- zinc-blende gallium nitride, P = 4 GPa: PBE+D3(BJ) atomic volume 11.4 A^3/atom; vs experimental value: GaN (P63mc) at ambient pressure: volume = 11.52 Å³/atom (diffraction)
- tetragonal Ruddlesden–Popper La4310, biaxial ε_∥ = -0.8%, (001) plane: PBEsol (remark: doubtful) net magnetization 0.01 μB per atom
- Ir2Pd2GeSi3 in Pm: PBEsol formation enthalpy -0.63 eV atom⁻¹
- rhombohedral ordered Ge0.5Si0.5C in R3m: PBEsol (remark: without LO-TO splitting) ω_max(Γ) 803 1/cm
- rhombohedral Ga2 Ge1 In2 Te5 in R3m: PBEsol density of states N(E) averaged over approximately E_F ± 0.2 eV 0.399 states/eV per atom
- MgSnCS in R3m: PBEsol atomic volume 20.1 A^3/atom
- ZrTe2, sheet, +1.5% biaxial strain in its plane: PBEsol (remark: doubtful) strain energy per atom 2.710 meV/atom
- RuCu2Co2 in I4/mmm: PBE atomic volume 12.0 A^3/atom
- cubic Cu7 Ni1 in Fm-3m, biaxial ε_∥ = -0.8%, (001) plane: PBEsol atomic volume 11.1 A^3/atom
- cubic ordered Mg0.75Zn0.25O in Pm-3m: MACE-MPA-0 (machine-learned potential) longitudinal sound velocity v_l (polycrystalline) 8.218 km/s, S-wave velocity of the polycrystalline material 4.826 km/s, Debye characteristic temperature from elastic data 744.5 K
- trigonal ordered In0.75Ga0.25Se in P3m1: PET-OMAD-S+D3(BJ) (machine-learned potential) lowest Γ-point phonon frequency excluding acoustic modes (imaginary reported as negative) 13.57 1/cm
- B27 titanium monosilicide, biaxial ε_∥ = +2%, (100) plane: LDA density of states N(E) averaged over approximately E_F ± 0.2 eV 0.302 states/eV per atom, strain energy per atom 10.61 meV/atom, direction-averaged in-plane stress σ_ip (positive for tension) 5.850 GPa
- tetragonal Al1 Cu1 Pt2 in P4/mmm, +1% (100) biaxial strain, out-of-plane dimension fixed: EAM (force field) strain energy per atom 3.741 meV/atom, direction-averaged in-plane stress σ_ip (positive for tension) 4.208 GPa
- MgZn3O4 in Amm2, -3.6% uniaxial strain along [010]: r2SCAN+D3(BJ) atomic volume 11.6 A^3/atom
- SrGd2Ta2O9 in Cmc21: PBE+U largest local magnetic moment (spin contribution) 6.840 Bohr magnetons
- monoclinic Al1 N8 Sc6 Y1 in C2/m, +0.8% [001] uniaxial strain: PET-OMAD-S (machine-learned potential) atomic volume 11.3 A^3/atom